CsLiGeF6 (P312) by DFT-r2SCAN => minimum optical phonon frequency ω$_{min}$ at the Γ point (imaginary modes negative) 50.44 cm⁻¹, average electronic part of the relative permittivity 1.932, directionally averaged long-wavelength refractive index 1.390, birefringence (n$_e$ − n$_o$) 0.011
CoNi2MgC (P4/mmm) by DFT-HSE06 => calculated energy band gap 0.00 eV
MnGa$_2$S$_2$Se$_2$ (No. 1) by r²SCAN+rVV10 => calculated energy band gap 1.75 eV
GdNiO3 (R-3c) by PBEsol+SOC => magnetic moment 1.44 μ_B/atom [expt.: GdNiO3 (Pnma): saturation moment per atom = 1.5 μB (powder, in a saturating field, 2 K, magnetization to 14 T)]